First-principles data

## L10 AgAu, +2% uniaxial strain parallel to [100]
PET-OMat-S (machine-learned potential) results
mean atomic volume: 17.9 Å3/atom

## tetragonal MnFeNi6 (P4/mmm), (001)-plane biaxial strain: +1%
MACE-MPA-0 (machine-learned potential) results
mean atomic volume: 11.4 Å3/atom

## rhombohedral MgHgSe2 (R3m), (0001)-plane biaxial strain: +0.8%
vdW-DF-C09 results
mean atomic volume: 28.1 Å3/atom

## monoclinic Ge2SiC (Cm)
GFN1-xTB (tight binding) results
mean atomic volume: 17.3 Å3/atom

## cubic lead(II) oxide (Fm-3m)
DFT (PBEsol) results
mean atomic volume: 17.1 Å3/atom
observed: PbO (P4/nmm): volume = 19.83 Å³/atom (295 K, diffraction)

## monoclinic CuP2SbSe6 (C2)
MACE-MPA-0+D3(BJ) (machine-learned potential) results
mean atomic volume: 24.4 Å3/atom

## MnNi2O3 (Immm)
PBE+U results
mean atomic volume: 10.0 Å3/atom

## monoclinic Ga5AlAs6 (Cm)
DFT (PBEsol) results
mean atomic volume: 23.0 Å3/atom

## zinc-blende GaN (F-43m), +2.25% uniaxial strain along [111]
GFN1-xTB (tight binding) results
mean atomic volume: 13.1 Å3/atom
observed: unstrained GaN (P63mc): volume = 11.52 Å³/atom (diffraction)

## rhombohedral ReSTe (R3m), (0001)-plane biaxial strain: +1%
r²SCAN+D3(BJ) results
mean atomic volume: 20.8 Å3/atom
observed: unstrained ReSTe (F-43m): volume = 21.11 Å³/atom (296 K, diffraction)

## trigonal TaSiGe2 (P3m1)
DFT (PBE) results
mean atomic volume: 23.5 Å3/atom

## Nb4ZrN5 (R-3m)
DFT (PBEsol) results
mean atomic volume: 10.7 Å3/atom

## rhombohedral LiCuCl2 (R-3m)
r2SCAN meta-GGA results
mean atomic volume: 16.6 Å3/atom

## orthorhombic GeAs2S2Te2 (Imm2)
PET-OMat-S (machine-learned potential) results
mean atomic volume: 25.5 Å3/atom

## monoclinic Nb2CN (C2/m), +4.5% uniaxial strain parallel to [100]
PET-MAD-S 1.6 (machine-learned potential) results
mean atomic volume: 11.5 Å3/atom

## cubic perovskite CaSnO3 (Pm-3m)
CHGNet 0.3.0 (machine-learned potential) results
mean atomic volume: 13.5 Å3/atom
observed: volume = 12.28 Å³/atom (diffraction)

## orthorhombic TiWO4 (Cmmm)
PET-MAD-S 1.6 (machine-learned potential) results
mean atomic volume: 10.8 Å3/atom

## HfO2 (P42/nmc)
DFT-LDA results
mean atomic volume: 10.5 Å3/atom
observed: HfO2 (P21/c): volume = 11.53 Å³/atom (diffraction)

## cubic PdMg2 (Fm-3m)
EAM (force field) results
mean atomic volume: 23.9 Å3/atom

## orthorhombic GeSiO4 (Cmmm)
PET-OMAD-S (machine-learned potential) results
mean atomic volume: 8.6 Å3/atom

## 21R-SiC (R3m), -0.75% uniaxial strain along [0001]
Vashishta (force field) results
mean atomic volume: 10.3 Å3/atom
observed: unstrained SiC (P3m1): volume = 10.34 Å³/atom (diffraction)

## monoclinic Ni4SiGe3 (Pm), (100)-plane biaxial strain: -1.6%
MACE-MPA-0 (machine-learned potential) results
mean atomic volume: 13.1 Å3/atom

## monoclinic GePb3C3Sn (Pm)
DFT (PBE) results
mean atomic volume: 22.5 Å3/atom

## rhombohedral SnGe2N4 (R3m)
DFT (PBEsol) results
mean atomic volume: 11.1 Å3/atom

## tetragonal Cd4HgTe5 (I-4)
r²SCAN+rVV10 results
mean atomic volume: 34.6 Å3/atom

## Ta3NbC4 (Cmmm), +3% biaxial strain in the (001) plane
MACE-MPA-0 (machine-learned potential) results
mean atomic volume: 11.7 Å3/atom

## tetragonal niobium monohydride (I4/mmm)
r2SCAN meta-GGA results
mean atomic volume: 10.1 Å3/atom

## orthorhombic BaCa2Sb2 (Cmc2_1)
MACE-MPA-0 (machine-learned potential) results
mean atomic volume: 36.5 Å3/atom

## orthorhombic PZT 50/50 (Pmm2)
DFT (PBE) results
mean atomic volume: 14.0 Å3/atom

## tetragonal K3BiNb2O9 (P4mm)
DFT (PBE) results
mean atomic volume: 13.8 Å3/atom

## hexagonal CaZrIr6Si4 (P6/mmm)
DFT (PBE) results
mean atomic volume: 16.2 Å3/atom

## monoclinic Pb2STe (C2/m), -3% uniaxial strain parallel to [001]
PET-OMat-S (machine-learned potential) results
mean atomic volume: 30.8 Å3/atom